| Crystal | Symmetry | Case | experimental value | Functional | Remark | Result |
|---|---|---|---|---|---|---|
| BaSr2In3Sn3H3 | R3 | - | - | hybrid DFT (HSE06) | - | highest zone-centre vibration of the computed cell 1121 cm⁻¹; energy of mixing from BaInSnH and SrInSnH in the P3m1 structure 0.203 meV/atom |
| CaAgSeCl | R-3m | - | - | r2SCAN-L | - | hole mass (harmonic mean over directions) 0.825 m_e |
| Al4Pd5Zn | P4/mmm | - | - | hybrid DFT (HSE06) | doubtful: it includes the strain energy of another functional's geometry | formation energy -0.99 eV/atom |
| SnZnZr6 | Pm-3 | - | - | DFT-PBEsol | - | phonon-limited resistivity at 300 K 62.5 μΩ cm |
| Ni2TaLaGe2 | P-3m1 | - | - | DFT (LDA) | - | density of states within about 0.2 eV of the Fermi level 0.729 states/eV per atom |
| InAl4P5 | I-4 | - | - | HLE17 | - | calculated smallest direct gap 3.165 eV |
| ZnAsInS4 | Imma | - | - | DFT (r2SCAN) | doubtful | mean electron effective mass 0.27 m_e |
| AuCuTlRbI4 | C2 | - | - | DFT-PBEsol | - | volume 37.1 Å³/atom |
| Al2CuLiTe4 | I-4 | - | - | r2SCAN+D4 | doubtful | mean electron effective mass 0.20 m_e |
| chalcopyrite AlAgS2 | - | - | band gap = 3.13 eV (single crystal, room-temperature gap) | hybrid DFT (HSE06) | - | calculated smallest direct gap 3.195 eV |
| Ca4H3F5 | P-43m | - | - | MS2 | - | hole mass (harmonic mean over directions) 2.101 m_e; energy of mixing from CaF2 and CaH2 in the Fm-3m structure 3.173 meV/atom |
| GaIrMo4Nb2 | Pm | - | - | DFT (r2SCAN) | doubtful | phonon-limited resistivity at 300 K 168.7 μΩ cm |
| ordered Ga0.6Al0.4P0.4Sb0.6 | R3m | - | - | rev-vdW-DF2 | doubtful: it includes the strain energy of another functional's geometry | formation energy -0.25 eV/atom |
| CsCaCO3F | P-6m2 | - | - | DFT-PBEsol | - | bulk modulus 54 GPa |
| ZnYPO | R-3m | shear strain of +4.5% between the [1-100] and [11-20] directions | - | HISS | - | calculated smallest direct gap 2.205 eV; energy relative to the unstrained cell 6.906 meV/atom; shear stress 3.002 GPa |
| Al6GaBN8 | F-43m | under an applied pressure of 3 GPa | - | DFT (r2SCAN) | - | lowest optical phonon at the zone centre (negative if imaginary) 202.7 cm⁻¹; mean lattice thermal conductivity at 300 K 36.78 W/(m K); mean lattice thermal conductivity at 300 K with a single isotope of each element 37.62 W/(m K) |
| SnAg2BeS4 | I-42m | - | - | hybrid DFT (HSE06) | - | volume 21.2 Å³/atom |
| CuYNa2I5Br | P1 | - | - | hybrid DFT (HSE06) | without LO-TO splitting | highest zone-center phonon frequency 192 cm-1 |
| InAlO3 | R-3 | - | - | r2SCAN+D3(BJ)-ATM | - | hole mass (harmonic mean over directions) 2.150 m_e |
| SnMgK2S4 | I-42m | same cell size and shape as K2MgGeS4 | - | hybrid DFT (HSE06) | - | calculated band gap 3.80 eV |
| In3ZrHf2Mg6 | C2/m | - | - | DFT (r2SCAN) | - | mean distance from Hf to its 12 nearest neighbours 3.103 Å; mean distance from Zr to its 12 nearest neighbours 3.108 Å |
| SnAl2MgO6 | R3 | ε_biax = +1% in the (0001) plane | - | rigid-ion Morse (force field) | - | volume 9.9 Å³/atom |
| PtPdMg2Ca | Cmcm | - | - | DFT (r2SCAN) | - | lowest optical phonon at the zone centre (negative if imaginary) 55.99 cm⁻¹ |
| ZnPbMg2Se4 | I-42m | - | - | DFT (r2SCAN) | without LO-TO splitting | highest zone-center phonon frequency 269 cm-1 |